DFT results

Formula, Symmetry, System, expt., Theory, Remark, Result
cubic Al2 Au1 Pd1, "Fm-3m, no. 225", (110) surface plane, -, r2SCAN, -, work function Φ 4.7 eV
orthorhombic CoTe2, Pnnm, (101) surface, -, r2SCAN, -, surface energy σ 0.4 J/m^2
cubic Co3 Lu2 Ni1, "P4332, no. 212", -, -, r2SCAN, -, E_form -0.2 eV/atom
tetragonal Ca3 Cu5 O8, "P4/mmm, no. 123", -, -, r²SCAN+U, -, atomic volume 12 A^3/atom
tetragonal ordered CsGe0.5Si0.5, "I-4c2, no. 120", temperature: 300, -, r2SCAN, -, c-axis κ_lat at 300 K from first-principles Boltzmann transport (r²SCAN) 0.28 W m⁻¹ K⁻¹
Nb4C3N, R-3m, -, -, r2SCAN, -, bulk modulus B 307 GPa
hexagonal Mn2 O8 W3, "P63mc, no. 186", -, -, r²SCAN+U, -, shear modulus G 65 GPa; Young's modulus (Y) 173 GPa
monoclinic Hf1 O8 V3, "Pc, no. 7", -, -, r²SCAN+U, -, shear modulus G 91 GPa; Young's modulus (Y) 238 GPa
tetragonal Be4 Se5 Zn1, "I-4, no. 82", (312) surface plane, -, r2SCAN, -, surface energy σ 0.5 J/m^2
MgWO4, C2/m, -, "MgWO4 (wolframite, P2/c): highest zone-centre phonon 916.8 cm⁻¹ (single crystal, Raman scattering)", r²SCANh, without LO-TO splitting, highest phonon wavenumber at q = 0 (without LO–TO splitting) 1033 cm^-1
maricite-type sodium nickel phosphate, -, -, -, r²SCAN+U, -, bulk modulus B 112 GPa
tetragonal Ag1 Cu1 H4 Li2, "I-42m, no. 121", -, -, HSE06, -, calculated direct band gap 2.65 eV; calculated band gap including spin-orbit coupling 1.60 eV; mass density 4.13 g cm⁻³; energy above the convex hull of competing phases 61 meV/atom
rhombohedral SnSe2 (tin diselenide), "R-3m, no. 166", -, SnSe2 (P-3m1): volume 25.73 Å³/atom (diffraction), r²SCAN+rVV10, -, atomic volume 26 A^3/atom
WSe2, P63/mmc, -, -, "full matrix elements in PBEsol, on HSE06's bands", -, mobility of electrons from a full-matrix-element calculation 360 cm²/(V s)
cubic Hg1 Tl3, "Pm-3m, no. 221", (211) surface plane, -, r2SCAN, perhaps lowered by a distortion, surface energy σ 0.3 J/m^2
MgAl2S4, R-3m, -, "MgAl2S4 (Pnma): band gap 4.14 eV (single crystal, 300 K, optical energy gap)", HSE06, -, calculated electronic band gap 3.0 eV
rhombohedral B6 Mo1 Sc1 W1, "R3m, no. 160", -, -, r2SCAN, -, bulk modulus B 272 GPa
orthorhombic In1 O8 Sb1 Sn2, "Immm, no. 71", -, -, r2SCAN, -, E_form -1.8 eV/atom
cubic In4 Mn1 O8 Zn1, "F-43m, no. 216", "temperature: 300, grain: 50", -, r²SCAN+U, without scattering by spins, "maximum directional κ_L at 300 K from the r2SCAN+U phonon Boltzmann transport equation 15.23 W m⁻¹ K⁻¹; orientation-averaged κ_ph at 300 K with all elements monoisotopic (Boltzmann transport, r2SCAN with a Hubbard U correction) 15.32 W m⁻¹ K⁻¹; a-axis lattice thermal conductivity κ_lat at 300 K (r2SCAN+U, phonon BTE) 15.23 W m⁻¹ K⁻¹; κ_lat,b (300 K, BTE, r²SCAN+U) 15.23 W m⁻¹ K⁻¹; κ_ph ∥ c (300 K, BTE, r2SCAN with Hubbard U) 15.23 W m⁻¹ K⁻¹"
CsMgP, P4/nmm, temperature: 300, -, "Boltzmann equation in PET-MAD, on a structure that the potential relaxed and DFT didn't", -, "direction-averaged lattice thermal conductivity at 300 K from the phonon BTE with a machine-learning interatomic potential 3.49 W m⁻¹ K⁻¹; lattice contribution to the thermal conductivity at 300 K, maximum over all directions (Boltzmann transport, machine-learnt potential) 4.63 W m⁻¹ K⁻¹; smallest eigenvalue of κ_lat (ML potential, phonon BTE, T = 300 K) 1.20 W m⁻¹ K⁻¹; lattice thermal conductivity anisotropy ratio κ_max/κ_min at 300 K (BTE, machine-learned potential) 3.87; isotopically pure mean κ_L at 300 K (MLIP, BTE) 3.53 W m⁻¹ K⁻¹; mean frequency-normalised phonon linewidth at 300 K from MLIP-based Boltzmann transport 1.65 %"
hexagonal Be2 Co1, "P-62m, no. 189", -, -, r2SCAN, -, shear modulus G 119 GPa; Young's modulus (Y) 294 GPa
rhombohedral BeSiN2 (beryllium silicon nitride), "R3m, no. 160", -, -, HSE06, -, calculated direct band gap 4.53 eV
cubic As4 Li5 Mn3, "P-43m, no. 215", -, -, r2SCAN, -, atomic volume 18 A^3/atom
SnGe4Te5, R3m, "temperature: 600, bands: hse06, carriers: electrons, doping: 19", -, "AMSET without the carriers' screening of phonons (r²SCAN's bands fitted to HSE06's, with spin-orbit coupling)", -, Fröhlich scattering fraction for electrons in the impurity-free crystal at 600 K 74 %; inverse electron lifetime due to polar phonons in the impurity-free crystal at 600 K 30.9 per ps; electrical conductivity σ calculated with AMSET for 10¹⁹ cm⁻³ electron doping at 600 K 324 S/cm; AMSET thermopower at n = 10¹⁹ cm⁻³ and T = 600 K -300 μV K⁻¹